Calculated properties

## Ti<sub>5</sub>NiMg<sub>2</sub>N<sub>8</sub> in R-3m
r2SCAN results
volume per atom: 9.6 Å³ per atom

## CaBiGaO4 in P21/c, no spin
r2SCAN+U results
volume per atom: 15.2 Å³ per atom

## RuGaO<sub>4</sub> in I4<sub>1</sub>md
r2SCANh results
volume per atom: 10.2 Å³ per atom

## IrScS<sub>3</sub> in P2<sub>1</sub>/m
r2SCAN+rVV10 results
volume per atom: 19.2 Å³ per atom

## BiY<sub>3</sub>O<sub>6</sub> in P-1
r2SCAN+rVV10 results
volume per atom: 15.4 Å³ per atom

## Sc4Mg3Ag3 in P4mm
r2SCAN results
volume per atom: 21.0 Å³ per atom

## AlPO<sub>4</sub> in I-42m
r2SCAN results
volume per atom: 12.3 Å³ per atom
measured: AlPO4 (P3121): volume 12.86 Å³/atom (diffraction)

## LaIn3O6 in Cmcm
r2SCAN results
volume per atom: 13.8 Å³ per atom

## MgYLaO<sub>4</sub> in P2<sub>1</sub>/c
r2SCAN results
volume per atom: 13.5 Å³ per atom

## ScMgSbO<sub>5</sub> in C2/c
r2SCAN+rVV10 results
volume per atom: 11.4 Å³ per atom

## LaKGe in Pnma
r2SCAN results
volume per atom: 34.0 Å³ per atom

## Ca3SiSe5 in Pbcm
r2SCAN results
volume per atom: 27.7 Å³ per atom

## Ag3SbS4 in I-42m
r2SCAN+rVV10 results
volume per atom: 23.8 Å³ per atom

## MoSn<sub>2</sub>Te<sub>5</sub> in P3
r2SCAN+rVV10 results
volume per atom: 30.5 Å³ per atom

## TiScO<sub>3</sub> in R-3
r2SCAN results
volume per atom: 11.1 Å³ per atom

## ZnBaSbTe<sub>4</sub> in P2<sub>1</sub>/c
r2SCAN results
volume per atom: 35.6 Å³ per atom

## MgCu2Ag in P3
r2SCAN results
volume per atom: 14.9 Å³ per atom

## IrScTe<sub>3</sub> in R-3
r2SCAN+rVV10 results
volume per atom: 25.8 Å³ per atom

## ScGeNbO6 in P-1
r2SCAN results
volume per atom: 10.7 Å³ per atom

## Cr<sub>2</sub>MgS<sub>4</sub> in C2/m
r2SCAN+rVV10 results
volume per atom: 17.9 Å³ per atom

## V<sub>3</sub>Se<sub>5</sub> in P-1
r2SCAN+rVV10 results
volume per atom: 20.1 Å³ per atom

## CaB4O7 in Pmn21
r2SCAN0 results
volume per atom: 7.9 Å³ per atom

## VSe<sub>2</sub> in Pa-3
r2SCAN+D4 results
volume per atom: 20.1 Å³ per atom

## IrPtSnSiSb in P21
r2SCAN+rVV10 results
volume per atom: 19.3 Å³ per atom

## C<sub>14</sub>H<sub>6</sub>N<sub>6</sub>Se in P1
r2SCAN+D4 results
volume per atom: 10.2 Å³ per atom

## Cr<sub>3</sub>SbO<sub>6</sub> in R-3
r2SCAN+U+rVV10 results
volume per atom: 12.1 Å³ per atom

## Bi<sub>2</sub>InTlLi<sub>4</sub> in P-3m1
r2SCAN+rVV10 results
volume per atom: 22.3 Å³ per atom

## TiCu3Si3 in Pmn21
r2SCAN results
volume per atom: 13.4 Å³ per atom

## AuRuO3 in C2/m
r2SCAN results
volume per atom: 14.6 Å³ per atom

## SnAuCu<sub>5</sub>Ge in Pmm2
r2SCAN results
volume per atom: 14.1 Å³ per atom

## Bi<sub>4</sub>SnCa<sub>4</sub> in Cmce
r2SCAN results
volume per atom: 32.2 Å³ per atom

## Zn<sub>3</sub>Mn<sub>2</sub>V<sub>5</sub> in Pmma, without spin polarization
r2SCAN results
volume per atom: 12.7 Å³ per atom